First-principles data

At the r2SCAN level, Li2CuN [P6_3/mmc] shows a formation energy of -0.12 eV per atom. According to r2SCAN, LiGe [P4_2/mmc] has a volume of 15.7 Å³ per atom. When LiGe (I41/a) is measured, the volume is 17.23 Å³/atom (293 K, diffraction). According to PBE, beta-HgS [F-43m] has a density of 7.19 g/cm³, an energy above competing phases of 6 meV/atom, a cohesive energy of 1.77 eV/atom and a states at Fermi level of 0.01 per eV per atom. Measurements on it find a density of 7730 kg/m³, or 7.73 g/cm³ (β, 298 K) and a cohesive energy of 95 kcal/mol, or 2.06 eV per atom (four-coordinate structure). At the PBE level, RuAl2 [P6_422] shows a theoretical band gap of 0.20 eV. Experimentally, RuAl2 (Fddd) has a band gap of 0.3 eV (polycrystal, 95% dense, Arrhenius fit of resistivity above 500 K).